PBEsol gives Cr5Rh (P4/mmm) (remark: doubtful) a D(E) averaged from about 0.2 eV below to about 0.2 eV above EF of 0.971 states/eV per atom, a spin polarization near the Fermi level of 11.83 %, a G_VRH of 108.7 GPa, a VRH-averaged elastic modulus E of 279.6 GPa, an elastic stiffness constant C11 of 373.2 GPa and an elastic stiffness constant C12 of 67.93 GPa. r2SCAN+D3(BJ) predicts that C7H3F2N (P2_1/m) (at p = 3 GPa) has a maximum first-shell N–neighbour separation r_max of 1.156 Å and a relative change in volume ΔV/V0 of -14.22 %. HSE06 gives Ti2CoNiSi2 (R3m) (+2% biaxial strain in the (0001) plane) (remark: doubtful: the average over energy may be far from the value at the Fermi level itself, and can even change the other way) a D(E) averaged from about 0.2 eV below to about 0.2 eV above EF of 0.531 states/eV per atom. r²SCAN gives AuAg2Sn4 (C2/m) (+3% biaxial strain in the (001) plane) a mean atomic volume of 24.1 Å^3/atom. LC-ωPBE gives ZnTiF6 (Fm-3m) (at p = 16 GPa) a calculated Eg^dir of 12.02 eV. rMS-RPBEl predicts that GdScSi (I4/mmm) has a magnetization M of 2.67 μB per atom. GW (G0W0@HSE06) gives F (P21/c) a calculated Eg^dir of 11.26 eV. PBEsol0 predicts that PbCd2Te3 (P3m1) has a calculated band-gap energy of 2.08 eV. r2SCAN+D3(BJ)-ATM gives C11H15CuCl2N2O2 (P1) a harmonic average of the effective mass of holes over crystal directions of 3.494 m_e. PET-OMat-S (machine-learned potential) predicts that CrV2CN2 (I4/mmm) (remark: not the ground state) has an elastic stiffness constant C44 of 112.4 GPa, a Poisson's ratio from the Hill-averaged bulk and shear moduli of 0.279, a longitudinal wave speed cL in a polycrystal of 8.537 km s⁻¹, a transverse wave speed cT in a polycrystalline solid of 4.724 km s⁻¹ and a θD from elastic constants of 760.5 K. PET-MAD-S 1.6 (machine-learned potential) gives Pd6BiTe2 (I4mm) a formation energy of -0.31 eV per atom. PBE0 gives Bi2Se2Te (R3m) (+2% (0001) biaxial strain) a calculated band-gap energy of 1.16 eV. Measurements on unstrained Bi2Se2Te (alloy, R-3m) find a band gap of 0.25 eV (ARPES at 10-80 K). SOGGA predicts that SrLi2Cu (Cmcm) has a formation energy of 0.06 eV per atom. r²SCAN gives Ta2V4FeIr (Pm) (+0.5% [010] uniaxial strain) a maximum first-shell Ir–neighbour separation r_max of 2.775 Å and an avg. transverse strain εT of -0.112 %. HSE12 predicts that Fe2Pd (P-3m1) (on the lattice of Fe2Ni) has a D(E) averaged from about 0.2 eV below to about 0.2 eV above EF of 0.318 states/eV per atom, a spin polarization near the Fermi level of -24.39 % and a maximum atom-resolved spin moment of 3.428 Bohr magnetons. HSE06 gives Sr2AgCd (P2_1/m) a formation energy of -0.27 eV per atom. PBEsol gives V8Al (Immm) (remark: doubtful: it relaxed to a cell whose proportions differ from the given one's by over 8%) a D(E) averaged from about 0.2 eV below to about 0.2 eV above EF of 1.338 states/eV per atom. M06 predicts that Ag2ZnSiSSe3 (Cm) has a calculated Eg^dir of 2.174 eV. mBJ gives Nb2Os3Sn2 (R3m) a calculated Eg^dir of 0.877 eV. SevenNet-0 (machine-learned potential) gives CaOF (C2/m) a G_VRH of 34.81 GPa, a VRH-averaged elastic modulus E of 89.17 GPa, a Poisson's ratio from the Hill-averaged bulk and shear moduli of 0.281, a longitudinal wave speed cL in a polycrystal of 6.077 km s⁻¹, a transverse wave speed cT in a polycrystalline solid of 3.356 km s⁻¹ and a θD from elastic constants of 468.2 K. RS-DDH predicts that C6H6BrN (P21/m) (at 1.5 GPa) has a calculated band-gap energy of 5.92 eV. PBEsol predicts that C2H5N11O2 (P-1) (at p = 1.5 GPa) has a calculated band-gap energy of 1.84 eV. BEEF-vdW predicts that Cu4ZnSn (C2/m) has a D(E) averaged from about 0.2 eV below to about 0.2 eV above EF of 0.257 states/eV per atom. r2SCAN+rVV10 predicts that Bi3O4At (P4/mmm) has a strong-absorption onset (α = 10 μm⁻¹) of 2.837 eV, a reflectivity at 589 nm of 23.83 %, a refractive index n (λ = 589 nm) of 2.890, an Im(ñ) at 589 nm of 0.211, a refractive index n (λ = 193 nm) of 2.020 and an Im(ñ) at 193 nm of 1.756.